First-principles data

SnCuBaO4 (I4mm) by PBEsol (remark: doubtful) => density of states within about 0.2 eV of the Fermi level 0.152 states/eV per atom
SnCo4Mn2Sb (R-3m) by r2SCAN (remark: doubtful) => density of states within about 0.2 eV of the Fermi level 0.218 states/eV per atom, spin polarisation near the Fermi level 93.10 %
NbPb2AlO6 (Pmm2) by r2SCAN (remark: doubtful) => mean electron mass 1.00 m_e
InAgClBr (Amm2), -1.5% uniaxial strain along [100], other dimensions held by rev-vdW-DF2 (remark: doubtful) => hole mass (harmonic mean over directions) 0.797 m_e
Zr3SrBa2O9 (P4mm), on the lattice of Ba2SrTi3O9 by vdW-DF-cx => hole mass (harmonic mean over directions) 1.450 m_e
PbRuBa2O6 (P4/mmm), +1.2% uniaxial strain along [100] by PBEsol (remark: doubtful) => density of states within about 0.2 eV of the Fermi level 0.189 states/eV per atom, spin polarisation near the Fermi level -30.08 %
Li2BaSe2 (I4/mmm) by PBE => energy of formation -1.56 eV/atom
ordered Ge0.25Si0.75 (R3m), +2% biaxial strain in the (0001) plane by r2SCAN (remark: without LO-TO splitting) => top optical phonon 483 cm-1; vs lab value: Ge0.25Si0.75 (diamond-type random alloy, Fd-3m): highest zone-centre phonon = 502 cm⁻¹ (film, 300 K, Raman scattering)